Mn1 O5 Zn4 (I-4) by r2SCAN+U → calculated band gap 0.53 eV
Pt1 Se6 Sn2 (R-3) by HSE06+D3 → calculated band gap 0.95 eV
Cs3AgZnGaSb3 (P-62c) by HSE06+D3 → calculated band gap 1.05 eV
calcium metaniobate (C2/m) by HSE06 → calculated band gap 5.27 eV
Cu2V6O15 (P-1) by r2SCAN → calculated band gap 0.00 eV
ordered Sn0.5Ge0.5Te (R3m) by r2SCAN → calculated band gap 0.36 eV
Be4AlAsSe4 (Cmc21) by HSE06 → calculated band gap 3.45 eV
copper indium telluride (I-42d) by HSE06 → calculated band gap 1.03 eV; vs lab value: band gap 0.95 eV
Zn2BeO3 (Cmc21) by HSE06 → calculated band gap 3.95 eV
Cs4Te3S3 (P21) by DD-RSH-CAM with spin-orbit coupling → calculated band gap 2.10 eV
zinc-blende beryllium telluride by DD-r2SCANH with spin-orbit coupling → calculated band gap 2.72 eV; vs lab value: band gap 2.8 eV
SnGeS2 (Pmc21) by HSE06 → calculated band gap 1.30 eV
Sn2GeSi (I-42d) by HSE06 → calculated band gap 0.59 eV
Bi1 Na5 Sn2 (P4/mmm) by r2SCAN+rVV10 → calculated band gap 0.00 eV
Al1 Cu1 Hg2 S4 (I-4) by HSE06 → calculated band gap 1.34 eV
Cu3 Mg2 Pd1 (P63/mmc) by r2SCAN → calculated band gap 0.00 eV
Ge1 O8 Pt3 (C2/m) by HSE06 → calculated band gap 1.66 eV
Al1 B1 Fe1 O12 P3 (P-3) by r2SCAN+U → calculated band gap 3.02 eV
S1 Te2 (C2) by HSE06 → calculated band gap 1.37 eV
LiUN2 (I41/amd) by HSE06 → calculated band gap 2.20 eV
Na4 Ni1 O3 (Cc) by r2SCAN+U → calculated band gap 2.00 eV
K2 O7 Pd1 V2 (C2/c) by r2SCAN → calculated band gap 1.65 eV
4H-gallium phosphide by HSE06 → calculated band gap 2.22 eV; vs lab value: GaP (zinc blende, F-43m): band gap 2.26 eV (indirect)
Pb2 S4 Th1 (I-42d) by r2SCAN → calculated band gap 1.98 eV